Computed values

* Ba2PbB6O12 (R-3), neutral O vacancy (next to 2 B), 42-atom cell: HSE theoretical maximum gap around the Fermi energy 4.727 eV, theoretical occupied-unoccupied gap 4.727 eV
* HgZn3Te4 (Pmn21), Ag substituting for Hg, 1 in 4: HSE theoretical maximum gap around the Fermi energy 1.539 eV, theoretical occupied-unoccupied gap 0.000 eV
* RhTe6Cl3 (R-3c): DD-RSH-CAM theoretical maximum gap around the Fermi energy 1.843 eV, theoretical occupied-unoccupied gap 1.843 eV
* CsKZnSn (P2_1/m, monoclinic), Sn-site Si, 1 in 8: HISS+SOC theoretical maximum gap around the Fermi energy 0.665 eV, theoretical occupied-unoccupied gap 0.665 eV
* MgCd2Te3 (P2_1, monoclinic), neutral Te-site vacancy (site 3 of 3), 24-atom cell: GGA-PBEsol theoretical maximum gap around the Fermi energy 1.282 eV, theoretical occupied-unoccupied gap 1.282 eV
* Na5GaGe2 (P2_1/m, monoclinic), neutral Ga-on-Na antisite (12-fold site), 32-atom cell: DD-r²SCANH+SOC theoretical maximum gap around the Fermi energy 0.299 eV, theoretical occupied-unoccupied gap 0.299 eV
* magnesium germanium phosphide (I-42d, tetragonal): DD-r²SCANH theoretical maximum gap around the Fermi energy 2.213 eV, theoretical occupied-unoccupied gap 2.213 eV; vs experiment: MgGeP2 (sphalerite, F-43m): band gap = 2.0 eV
* InGaAlSb3 (Cm, monoclinic), neutral Ga-on-In antisite, 36-atom cell: HSE theoretical maximum gap around the Fermi energy 1.001 eV, theoretical occupied-unoccupied gap 1.001 eV
* InGa2Al2N5 (Imm2), neutral O interstitial, 30-atom cell: r²SCAN+rVV10 theoretical maximum gap around the Fermi energy 2.237 eV, theoretical occupied-unoccupied gap 2.237 eV
* scheelite calcium tungstate: LAK theoretical maximum gap around the Fermi energy 4.561 eV, theoretical occupied-unoccupied gap 4.561 eV
* lanthanum fluorosulfide (Pnma, orthorhombic): HSE theoretical maximum gap around the Fermi energy 4.085 eV, theoretical occupied-unoccupied gap 4.085 eV; vs experiment: LaSF (P4/nmm): band gap = 2.8 eV (optical absorption edge)
* Hg3ZrS2Cl6 (P2_1/c, monoclinic): r²SCAN theoretical maximum gap around the Fermi energy 3.200 eV, theoretical occupied-unoccupied gap 3.200 eV
* InAl5P2Sb4 (P1), neutral O interstitial, 36-atom cell: PBEsol0 theoretical maximum gap around the Fermi energy 1.894 eV, theoretical occupied-unoccupied gap 1.894 eV
* Hf2ZrSnSe8 (P3m1), As substituting for Se (site 3 of 8), 1 in 24: HSE06+D3(BJ) (remark: doubtful) theoretical maximum gap around the Fermi energy 0.651 eV
* SrZrGeO5 (C2/c, monoclinic): HSE theoretical maximum gap around the Fermi energy 5.492 eV, theoretical occupied-unoccupied gap 5.492 eV
* Na2ScO6I (R-3), Te substituting for I, 1 in 4: r²SCAN+D3(BJ)+SOC theoretical maximum gap around the Fermi energy 3.072 eV, theoretical occupied-unoccupied gap 0.000 eV
* Zn3AsBr2I (Pm, monoclinic): r²SCAN+D4 theoretical maximum gap around the Fermi energy 1.904 eV, theoretical occupied-unoccupied gap 1.904 eV
* cinnabar (mercury sulfide), Hg-site Se, 1 in 12: rVV10 theoretical maximum gap around the Fermi energy 0.770 eV, theoretical occupied-unoccupied gap 0.770 eV; vs experiment: undoped HgS (hexagonal, P3121): band gap = 2.0 eV (300 K)
* Cu4Ga3AlO8 (P2/m, monoclinic), Ga-site Cd (site 2 of 3), 1 in 6: HSE theoretical maximum gap around the Fermi energy 1.647 eV, theoretical occupied-unoccupied gap 0.000 eV, total magnetic moment per cell 1 Bohr magnetons, maximum local spin moment 0.287 Bohr magnetons
* LiInRh4O8 (F-43m, cubic), neutral O-site vacancy (next to 1 In and 3 Rh), 28-atom cell: DD-r²SCANH theoretical maximum gap around the Fermi energy 2.055 eV, theoretical occupied-unoccupied gap 2.055 eV
* alpha-cristobalite GeO2 (P41212), neutral O interstitial, 24-atom cell: r²SCAN0 theoretical maximum gap around the Fermi energy 5.617 eV, theoretical occupied-unoccupied gap 5.617 eV; vs experiment: undoped GeO2 (amorphous): optical gap = 5.63 eV
* MgCd5S2Se4 (R3, rhombohedral): DD-RSH-CAM theoretical maximum gap around the Fermi energy 2.517 eV, theoretical occupied-unoccupied gap 2.517 eV
* La2YLu3O9 (P3m1), S substituting for O (site 7 of 9), 11.1% S: HSE03 theoretical maximum gap around the Fermi energy 3.797 eV, theoretical occupied-unoccupied gap 3.797 eV
* Na6OTe2 (P-3m1, trigonal), neutral O interstitial, 27-atom cell: HSE theoretical maximum gap around the Fermi energy 2.480 eV, theoretical occupied-unoccupied gap 2.480 eV
* Mo4SSe2Te5 (Cm, monoclinic), Se-site Br (site 2 of 2), 1 in 4: HSE theoretical maximum gap around the Fermi energy 0.803 eV, theoretical occupied-unoccupied gap 0.000 eV
* Sn2HfF8, Sn-site Pb in a sheet, 1 in 8: r²SCAN theoretical maximum gap around the Fermi energy 5.173 eV, theoretical occupied-unoccupied gap 5.173 eV
* Al3PAsSb (P3m1, trigonal): TPSS theoretical maximum gap around the Fermi energy 0.545 eV, theoretical occupied-unoccupied gap 0.545 eV
* RbAuC2 (P4/mmm, tetragonal), neutral interstitial Cu atom, 32-atom cell: DD-RSH-CAM theoretical maximum gap around the Fermi energy 3.048 eV, theoretical occupied-unoccupied gap 0.000 eV
* ScIn2Ga3N6 (Cm, monoclinic), neutral In-on-Ga antisite (site 1 of 3), 36-atom cell: r²SCAN theoretical maximum gap around the Fermi energy 1.409 eV, theoretical occupied-unoccupied gap 1.409 eV
* SnPt3S4Se4 (P3m1), neutral Sn-on-Pt antisite (site 2 of 3), 36-atom cell: sX-LDA theoretical maximum gap around the Fermi energy 0.292 eV, theoretical occupied-unoccupied gap 0.292 eV
* cinnabar mercury telluride, Hg-site Mn, 1 in 12: HSE theoretical maximum gap around the Fermi energy 1.243 eV, theoretical occupied-unoccupied gap 1.243 eV, total magnetic moment per cell 5 Bohr magnetons, maximum local spin moment 4.646 Bohr magnetons; vs experiment: undoped HgTe (phase not stated): band gap = 0.0 eV (zero-gap material)
* TeSe3O (P1, triclinic), Se-site I (site 4 of 6), 1 in 18: HSE (remark: doubtful: a hybrid seldom loses a moment, so this one has probably kept a false state from its start) theoretical maximum gap around the Fermi energy 0.792 eV, theoretical occupied-unoccupied gap 0.000 eV, total magnetic moment per cell 0.000 Bohr magnetons, maximum local spin moment 0.000 Bohr magnetons